Computed values

## Pb2SnS2Se [Cm]
SevenNet-0 (machine-learned potential) results
ΔE_f: -0.51 eV atom⁻¹

## BaSrAg4As4 [I41/amd]
AM05 results
remark: doubtful: it includes the strain energy of another functional's geometry
ΔE_f: -0.52 eV atom⁻¹

## ordered NbAs0.5P0.5 [Pc]
PET-OMat-S+D3(BJ) (machine-learned potential) results
ΔE_f: -0.87 eV atom⁻¹

## Ag5CuSn6 [R-3]
PET-OMAD-S (machine-learned potential) results
ΔE_f: 0.01 eV atom⁻¹

## SrSO3 [P21/m]
DFT (PBEsol) results
ΔE_f: -2.28 eV atom⁻¹
measured: SrSO3 (phase not stated): formation enthalpy -1177 kJ/mol (298 K)

## rutile GeO2 [P42/mnm]
AM05 results
remark: doubtful: it includes the strain energy of another functional's geometry
ΔE_f: -1.63 eV atom⁻¹
measured: formation enthalpy -580.1 kJ/mol (298.15 K)

## AgCoAl [I4mm]
PET-OMat-S (machine-learned potential) results
ΔE_f: -0.09 eV atom⁻¹

## TaSSe [P21/m], two-dimensional crystal, 1-layer slab
rev-vdW-DF2 results
remark: doubtful: it includes the strain energy of another functional's geometry
ΔE_f: -0.94 eV atom⁻¹